DFT results

Compound & Symmetry & System & Theory & Remark & Result & expt. \\
\hline
trigonal ordered Cd0.75Zn0.25S & P3m1, #156 & - & HSE & - & theoretical maximum bandgap in the neighbourhood of the Fermi energy 2.270 eV; theoretical energy of the lowest unoccupied state relative to the highest occupied state 2.270 eV & - \\
monoclinic ordered Hg0.6Zn0.4Se & Cm, #8 & neutral missing Hg atom (site 2 of 3), calculated in a cell of 30 atoms & r²SCAN & - & theoretical maximum bandgap in the neighbourhood of the Fermi energy 0.524 eV; theoretical energy of the lowest unoccupied state relative to the highest occupied state 0.000 eV & - \\
monoclinic ordered Cd0.875Zn0.125S0.25Se0.75 & Pm, #6 & - & N12 & - & theoretical maximum bandgap in the neighbourhood of the Fermi energy 0.763 eV; theoretical energy of the lowest unoccupied state relative to the highest occupied state 0.763 eV & - \\
orthorhombic rubidium potassium gold phosphide RbKAuP & Amm2, #38 & - & HSE & - & theoretical maximum bandgap in the neighbourhood of the Fermi energy 1.441 eV; theoretical energy of the lowest unoccupied state relative to the highest occupied state 1.441 eV & - \\
K2SrZn2S4 & C2/m & neutral K vacancy, 27-atom cell & r2SCAN+rVV10 & doubtful: the moment doesn't fit the electron count, so bands are partly filled on this k-mesh & theoretical maximum bandgap in the neighbourhood of the Fermi energy 2.783 eV; theoretical energy of the lowest unoccupied state relative to the highest occupied state 0.000 eV & - \\
InGaSeTe & P3m1 & - & HSE06+D3(BJ) & - & theoretical maximum bandgap in the neighbourhood of the Fermi energy 0.590 eV; theoretical energy of the lowest unoccupied state relative to the highest occupied state 0.590 eV & - \\
Zn4SSeTe2 & R3m & neutral S-on-Te antisite (site 1 of 2), 32-atom cell & DD-PBE0 & - & theoretical maximum bandgap in the neighbourhood of the Fermi energy 1.299 eV; theoretical energy of the lowest unoccupied state relative to the highest occupied state 1.299 eV & - \\
orthorhombic iridium gallium sulfide IrGaS & Pmn21, #31 & - & DD-PBE0 & - & theoretical maximum bandgap in the neighbourhood of the Fermi energy 0.976 eV; theoretical energy of the lowest unoccupied state relative to the highest occupied state 0.976 eV & - \\
hexagonal Ca3Ba3As2P4 & P-62m, #189 & neutral interstitial As, calculated in a cell of 36 atoms & HSE & - & theoretical maximum bandgap in the neighbourhood of the Fermi energy 1.094 eV; theoretical energy of the lowest unoccupied state relative to the highest occupied state 0.000 eV & - \\
trigonal Pb3Mg3P2TeO14 & P321, #150 & - & HSE & - & theoretical maximum bandgap in the neighbourhood of the Fermi energy 4.773 eV; theoretical energy of the lowest unoccupied state relative to the highest occupied state 4.773 eV & band gap 4.96 eV (trigonal) \\
trigonal Ge & P-3m1, #164 & substitutional Mo atom, 1/36 substitution & TASK & - & theoretical maximum bandgap in the neighbourhood of the Fermi energy 0.564 eV; theoretical energy of the lowest unoccupied state relative to the highest occupied state 0.564 eV & - \\
tetragonal WCaO4 & - & Y-for-Ca substitution, dopant: Y, 25% & HSE & doubtful: the run may have ended in a false, metastable or unconverged electronic or spin state & theoretical maximum bandgap in the neighbourhood of the Fermi energy 2.972 eV; theoretical energy of the lowest unoccupied state relative to the highest occupied state 1.781 eV; largest atomic spin magnetic moment 0.633 μ_B & - \\
Sb2Te3 & - & free-standing 2D crystal & HSE & - & theoretical maximum bandgap in the neighbourhood of the Fermi energy 1.071 eV; theoretical energy of the lowest unoccupied state relative to the highest occupied state 1.071 eV & - \\
orthorhombic ordered Hg0.25Zn0.75S & Pmn21, #31 & In-for-Zn substitution (site 1 of 2), 1/12 substitution & DFT-LDA & - & theoretical maximum bandgap in the neighbourhood of the Fermi energy 0.887 eV; theoretical energy of the lowest unoccupied state relative to the highest occupied state 0.000 eV & - \\
trigonal ordered Cd0.75Zn0.25S0.25Se0.75 & P3m1, #156 & Bi-for-Se substitution (site 2 of 3), 1/12 substitution & HSE & doubtful: a missing or small moment may come from starting with too little spin, or none & theoretical maximum bandgap in the neighbourhood of the Fermi energy 0.311 eV; total magnetic moment per cell 0.000 μ_B; largest atomic spin magnetic moment 0.000 μ_B & - \\
orthorhombic ordered Sn0.5Ge0.125Si0.375 & Amm2, #38 & neutral Ge-on-Si antisite defect (next to 2 Si and 2 Sn), calculated in a cell of 32 atoms & HISS & - & theoretical maximum bandgap in the neighbourhood of the Fermi energy 0.762 eV; theoretical energy of the lowest unoccupied state relative to the highest occupied state 0.762 eV & - \\
spinel Ga2ZnO4 & - & - & HSE & - & theoretical maximum bandgap in the neighbourhood of the Fermi energy 4.367 eV; theoretical energy of the lowest unoccupied state relative to the highest occupied state 4.367 eV & - \\
rhombohedral TaBiBa2O6 & - & Mo-for-Bi substitution, 1/4 substitution & HSE & - & theoretical maximum bandgap in the neighbourhood of the Fermi energy 2.935 eV; theoretical energy of the lowest unoccupied state relative to the highest occupied state 2.935 eV; total magnetic moment per cell 3 μ_B; largest atomic spin magnetic moment 2.454 μ_B & TaBiBa2O6 (R-3): band gap 3.2 eV (film, 40 nm, optical absorption) \\
kesterite Cu2ZnGeS4 & I-4 & Sc substituting for Cu (site 1 of 2), 1 in 8 & DFT-LDA & - & theoretical maximum bandgap in the neighbourhood of the Fermi energy 0.298 eV; theoretical energy of the lowest unoccupied state relative to the highest occupied state 0.000 eV & undoped Cu2ZnGeS4 (I-4): band gap 2.25 eV (single crystal, spectroscopic ellipsometry at room temperature) \\
triclinic VMnP2O8F2 & P-1, #2 & neutral missing P atom, calculated in a cell of 28 atoms & HISS & doubtful & theoretical maximum bandgap in the neighbourhood of the Fermi energy 1.585 eV; theoretical energy of the lowest unoccupied state relative to the highest occupied state 1.585 eV; total magnetic moment per cell 3 μ_B; largest atomic spin magnetic moment 2.537 μ_B & - \\
monoclinic Li2GeZrSe4 & P2/m, #10 & - & HSE & - & theoretical maximum bandgap in the neighbourhood of the Fermi energy 0.401 eV; theoretical energy of the lowest unoccupied state relative to the highest occupied state 0.401 eV & - \\
tetragonal Zn3S2Se & P-4m2, #115 & P-for-S substitution (site 2 of 2), 1/16 substitution & HSE & - & theoretical maximum bandgap in the neighbourhood of the Fermi energy 2.709 eV; theoretical energy of the lowest unoccupied state relative to the highest occupied state 0.000 eV & - \\
Li5CuO4 & C2/m & neutral Cu vacancy, 40-atom cell & r²SCAN & - & theoretical maximum bandgap in the neighbourhood of the Fermi energy 0.522 eV; theoretical energy of the lowest unoccupied state relative to the highest occupied state 0.522 eV & - \\
MgCd5Se4Te2 & P3m1 & P substituting for Se (site 3 of 4), 1 in 12 & OFR2 & - & theoretical maximum bandgap in the neighbourhood of the Fermi energy 0.704 eV; theoretical energy of the lowest unoccupied state relative to the highest occupied state 0.000 eV & - \\